Computed values

Compound, Space group, Case, Method, Volume [Å³ per atom], experiment
orthorhombic ZnAlAsS, Pmn21, -, r2SCAN, 21.2, -
orthorhombic Y3InSe6, Pnnm, -, r2SCAN, 24.5, -
orthorhombic CsAlGeO4, Pma2, -, r2SCAN, 17.4, -
monoclinic Ti9C6Sb2, C2/m, -, r2SCAN, 13.6, -
orthorhombic Ni2RhSi6, Immm, -, r2SCAN, 13.6, -
Er3O3SeCl, R-3m, -, vdW-DF-cx, 17.4, -
calcite CaCO3, R-3c, -, r2SCAN+rVV10, 12.1, volume 12.14 Å³/atom (diffraction)
cubic Ag3TaO4, I-43m, -, r2SCAN, 13.4, -
trigonal NiIr2Ge6, P-3m1, -, r2SCAN, 16.6, -
monoclinic TmV31C31H, Cm, -, r2SCAN, 9.1, -
HfMnBi, P4/nmm, no spin, r2SCAN, 20.0, -
triclinic Ba8Ta15TcO47F, P1, -, r2SCAN, 15.7, -
rhombohedral ordered Hg0.2Zn0.8Te, R3m, -, r2SCAN+rVV10, 29.4, -
orthorhombic Ta3W, Immm, -, r2SCAN, 17.4, -
orthorhombic Cd3(BO3)2, Pnnm, -, r2SCAN, 11.8, "volume 11.70 Å³/atom (290 K, diffraction)"
hexagonal Ba7SiO4(BO3)3Br, P63mc, -, r2SCAN+rVV10, 16.4, "volume 16.14 Å³/atom (296 K, diffraction)"